Computed values

- Pr2O2S (P-3m1): PBEsol lattice constant a 3.882 Å, c-axis lattice parameter 6.678 Å, D_calc 6.591 g/cm3, ⟨dNN⟩ 2.440 Å, closest atom–atom distance 2.322 Å [lab value: a = 3.973 Å (powder XRD), density = 6.21 g/cm³ (293 K)]
- BeHg3S4 (I-42m), Hg-site Bi (site 1 of 2), 1 in 24: r2SCAN lattice constant a 5.714 Å, c-axis lattice parameter 11.09 Å, mean dopant-site bond length (CN = 4) 2.766 Å, ΔV/V (per-atom volumes) 0.965 %
- TaW3Mo2 (P4/mmm), W-site Fe (next to 4 Mo and 4 W), 1 in 12: r2SCAN lattice constant a 3.171 Å, c-axis lattice parameter 9.530 Å, mean dopant-site bond length (CN = 8) 2.720 Å, ΔV/V (per-atom volumes) -0.751 %
- ordered Cd0.25Hg0.5Zn0.25S (I-42m), S-site Cl, 1 in 16: r2SCAN lattice constant a 5.822 Å, c-axis lattice parameter 11.60 Å, mean dopant-site bond length (CN = 4) 2.796 Å, ΔV/V (per-atom volumes) 2.113 %
- MnZn2N3 (Cmc21): r2SCAN (remark: not the ground state) lattice constant a 9.453 Å, lattice constant b 5.491 Å, c-axis lattice parameter 5.175 Å, D_calc 5.631 g/cm3, ⟨dNN⟩ 1.844 Å, closest atom–atom distance 1.742 Å
- Au7Cu2 (P-62m), Au-site Hg (12-fold site), 1 in 21: r2SCAN lattice constant a 7.747 Å, c-axis lattice parameter 2.867 Å, mean dopant-site bond length (CN = 12) 2.896 Å, ΔV/V (per-atom volumes) 0.760 %
- MoAl5 (P6322), Al-site Ir (site 2 of 3), 1 in 40: r2SCAN lattice constant a 4.865 Å, c-axis lattice parameter 8.835 Å, mean dopant-site bond length (CN = 12) 2.740 Å, ΔV/V (per-atom volumes) -0.290 %
- Ca2MnWO6 (P21/c): r2SCAN (remark: not the ground state) lattice constant a 5.434 Å, lattice constant b 5.653 Å, c-axis lattice parameter 9.461 Å [lab value: a = 5.469, b = 5.65 Å (295 K, neutron powder diffraction, on the paper's own axes)]
- Hf3Zr4CN6 (P1): r2SCAN lattice constant a 3.232 Å, lattice constant b 5.613 Å, c-axis lattice parameter 9.722 Å
- CaMg2S3 (Immm): HSE06 lattice constant a 3.775 Å, lattice constant b 5.438 Å, c-axis lattice parameter 11.36 Å, D_calc 2.633 g/cm3, ⟨dNN⟩ 2.611 Å, closest atom–atom distance 2.567 Å
- CaAg (Pm-3m): r2SCAN lattice constant a 3.685 Å, D_calc 4.910 g/cm3, ⟨dNN⟩ 3.191 Å, mean nearest-neighbour (NN) distance of silver for a coordination number of 8 3.191 Å
- Ba2Ca7 (P-31m): r2SCAN lattice constant a 7.036 Å, c-axis lattice parameter 9.970 Å
- BaRh2Cd (Pmmn): r2SCAN lattice constant a 4.618 Å, lattice constant b 7.408 Å, c-axis lattice parameter 5.957 Å, D_calc 7.425 g/cm3, ⟨dNN⟩ 2.744 Å, mean nearest-neighbour (NN) distance of rhodium for a coordination number of 10 3.021 Å
- Zn2Cr3O8 (C2/m), Zn-site Al, 1 in 4: r2SCAN lattice constant a 9.988 Å, lattice constant b 5.811 Å, c-axis lattice parameter 4.966 Å, mean dopant-site bond length (CN = 4) 1.811 Å, ΔV/V (per-atom volumes) -1.474 %
- MgNbIrNi (F-43m), Ag substituting for Ir, 1 in 8: r2SCAN lattice constant a 6.210 Å, mean dopant-site bond length (CN = 8) 2.732 Å, ΔV/V (per-atom volumes) 1.012 %
- Rb2AcLaSe4 (P2/m), Ba substituting for La, 1 in 4: r2SCAN lattice constant a 7.901 Å, lattice constant b 4.572 Å, c-axis lattice parameter 8.423 Å, mean dopant-site bond length (CN = 6) 3.265 Å, ΔV/V (per-atom volumes) 1.729 %
- LaFe4Al8 (C2/m), Al-site Ga (10-fold site), 1 in 16: PBEsol lattice constant a 10.07 Å, lattice constant b 8.752 Å, c-axis lattice parameter 4.986 Å, mean dopant-site bond length (CN = 10) 2.668 Å, ΔV/V (per-atom volumes) -0.126 %
- VCuAl (P4/nmm): r2SCAN lattice constant a 3.066 Å, c-axis lattice parameter 8.436 Å
- RhCo3Al4 (P4/mmm), Ru substituting for Rh, 1 in 4: r2SCAN lattice constant a 2.870 Å, c-axis lattice parameter 11.42 Å, mean dopant-site bond length (CN = 14) 2.682 Å, ΔV/V (per-atom volumes) 0.088 %
- IrRh5S8 (I-4m2): r2SCAN lattice constant a 6.929 Å, c-axis lattice parameter 9.799 Å
- Li3YAs2 (C2/m): r2SCAN lattice constant a 7.318 Å, lattice constant b 4.223 Å, c-axis lattice parameter 6.783 Å
- KBaBi (P63/mmc): r2SCAN lattice constant a 6.126 Å, c-axis lattice parameter 7.564 Å, D_calc 5.207 g/cm3, ⟨dNN⟩ 3.618 Å, closest atom–atom distance 3.537 Å
- W2Mo4RuIr (Pmmm): r2SCAN lattice constant a 4.950 Å, lattice constant b 4.951 Å, c-axis lattice parameter 5.010 Å, D_calc 14.13 g/cm3, ⟨dNN⟩ 2.544 Å, mean nearest-neighbour (NN) distance of tungsten for a coordination number of 14 2.886 Å
- VNbO4 (I-4m2), Nb-site Sn, 20% Sn: r2SCAN lattice constant a 3.865 Å, c-axis lattice parameter 9.803 Å, mean dopant-site bond length (CN = 6) 2.044 Å, ΔV/V (per-atom volumes) 0.616 %